Crystal & Space group & Case & experiment & Method & Remark & Result \\
\hline
K2GeBr6 & I4/m & - & - & r2SCAN & - & formation energy -1.34 eV per atom \\
Pt & R-3m, no. 166 & - & Pt (fcc, Fm-3m): bulk modulus = 282.7 GPa (298 K, derived from single-crystal elastic constants) & PBEsol & - & B$_0$ 285 GPa \\
Ag$_2$VPO$_6$ & C2/m, no. 12 & - & volume = 12.33 Å³/atom (diffraction) & HSE06 & - & atomic volume 12.6 Å³ per atom \\
AgAlSTe & I2$_1$2$_1$2$_1$, no. 24 & - & - & PBEsol & - & computed E$_g$^dir 1.058 eV \\
Cs$_2$PbHfSe$_4$ & P2/m, no. 10 & - & - & HSE06 & - & atomic volume 32.2 Å³ per atom \\
Fe3Ni4Si & I4/mmm & - & - & r2SCAN & - & computed energy band gap 0.00 eV \\
Na$_2$H$_{11}$PO$_8$ & Pmn2$_1$, no. 31 & uniaxially strained by +1.5% along [100] & - & HSE06+D3(BJ) & - & computed E$_g$^dir 7.210 eV \\
MgIn2HfO6 & R-3 & on the lattice of MgLa2HfO6 & - & SevenNet-l3i5 (machine-learned potential) & - & second-order elastic constant C$_{44}$ 49.53 GPa; Poisson's ratio (Voigt–Reuss–Hill average) 0.273; polycrystalline longitudinal elastic wave velocity v$_l$ 4.832 km/s; isotropic aggregate V$_S$ 2.700 km/s; Θ$_D$ (elastic) 377.5 K \\
Cu$_2$Ag$_7$ & P-31m, no. 162 & 3 GPa & - & optB86b-vdW & - & computed energy band gap 0.00 eV \\
cubic KTaO$_3$ & - & -2% (110) biaxial strain & unstrained KTaO3 (Pm-3m): smallest direct gap = 4.35 eV (single crystal, spectroscopic ellipsometry) & r2SCAN & - & computed E$_g$^dir 3.148 eV \\
Sr2CaGa2P4 & P1 & +1.5% uniaxial strain along [100], other dimensions held & - & HSE06 & - & computed energy band gap 1.82 eV \\
CoAl$_2$ & I4/mmm, no. 139 & using the RuAl$_2$ cell parameters & - & HISS & - & computed energy band gap 0.00 eV \\
Ba2IrZnO6 & Fm-3m & - & - & HSE06 & doubtful & computed energy band gap 1.50 eV \\
CsLiZnF$_6$ & P-31c, no. 163 & - & - & PBEsol & - & atomic volume 16.1 Å³ per atom \\
ScHfPd$_4$Si$_2$ & Amm2, no. 38 & - & - & HSE06 & - & formation energy -1.02 eV per atom \\
WMoO$_6$ & - & two-dimensional structure, isotropic in-plane strain of +2% & - & r2SCAN & - & computed energy band gap 1.91 eV \\
Ni4Au2Ag3 & C2/m & on the lattice of Pd4Au2Ag3 & - & PBEsol & - & magnetic moment 0.16 μ_B/atom \\
AsCu3 & Pm-3m & - & AsCu3 (phase not stated): formation enthalpy = -2.8 kcal/mol (298 K) & PBEsol & - & formation energy 0.01 eV per atom \\
GaB$_5$P$_6$ & P3m1, no. 156 & - & - & SevenNet-l3i5 (machine-learned potential) & - & B$_0$ 134 GPa \\
Pb$_3$Nb$_2$O$_8$ & R-3m, no. 166 & - & - & HSE06 & - & formation energy -1.99 eV per atom \\
PbCdF$_4$ & P4/mmm, no. 123 & 10 GPa & - & HSE06 & - & electron band mass 0.45 m0 \\
Zr$_2$Pd$_2$InBi & I-42d, no. 122 & - & - & PBEsol & - & atomic volume 21.6 Å³ per atom \\
Mg2RhIn & Cmcm & +2.4% shear strain between [001] and [010] & - & LDA & - & density of states within about 0.2 eV of the Fermi energy 0.438 states/eV per atom \\
Pd$_2$Au$_3$In$_3$ & P-62m, no. 189 & - & - & MACE-MPA-0 (machine-learned potential) & without LO-TO splitting & top zone-centre optical mode 158 cm^-1 \\